DFT results

When Mg4IrCu (I422) (at 5 GPa) is calculated with PBEsol, the lowest q = 0 optical phonon frequency ν_opt (minus sign if imaginary) is 117.1 cm⁻¹.
We ran PBEsol on TlHgInCl6 (P312) and found that its orientationally averaged effective hole mass (harmonic average) is 0.864 m₀, its VRH shear modulus G is 5.69 GPa, its Young's modulus E in the Hill approximation is 15.55 GPa, its c11 is 37.16 GPa and its c12 is 23.83 GPa.
We ran PBEsol on Mg4Bi2AsPO12 (Amm2) and found that its calculated band gap Eg is 3.54 eV.
When ordered Cs0.5K0.5MgSb0.25As0.75 (I4mm) ((001)-plane biaxial strain: +1.5%, cell clamped out of plane) is calculated with r2SCAN, the strain energy per atom is 2.786 meV per atom and the avg. in-plane stress (+ = tension) is 0.931 GPa.
When AgBS2 (C2/m) is calculated with LDA, the mean atomic volume is 16.9 Å³ per atom.
We ran HSE06 on PbSnSSe (P2/m) and found that its mean atomic volume is 27.1 Å³ per atom.
When LiC2O2 (C2/m) (+2% biaxial strain in the (010) plane, other dimensions held) is calculated with HSE06, the lowest q = 0 optical phonon frequency ν_opt (minus sign if imaginary) is 93.43 cm⁻¹.
We ran PET-OMat-S (machine-learned potential) on Ba2MnO3 (Immm) and found that its mean atomic volume is 18.1 Å³ per atom. Experiment gives Ba2MnO3 (Cc) a volume of 17.88 Å³/atom (diffraction).
When GdInAl3 (I4mm) is calculated with r2SCAN (remark: not the ground state), the electronic DOS in a window of about ±0.2 eV centered on the Fermi energy is 0.501 states/eV per atom, the spin polarization near the Fermi level is -10.18 % and the largest local magnetic moment (spin contribution) is 7.225 μ_B.
We ran r2SCAN on Ag2CdSiSe3Te (Cm) and found that its mean atomic volume is 27.1 Å³ per atom.
When cubic BAs (F-43m) is calculated with GFN1-xTB (tight binding), the calculated band gap Eg is 1.25 eV. Experimentally, BAs (F-43m) has a band gap of 1.8 eV (approximate value).
We ran PBEsol on Nb2B (R3m) and found that its lowest q = 0 optical phonon frequency ν_opt (minus sign if imaginary) is -93.06 cm⁻¹.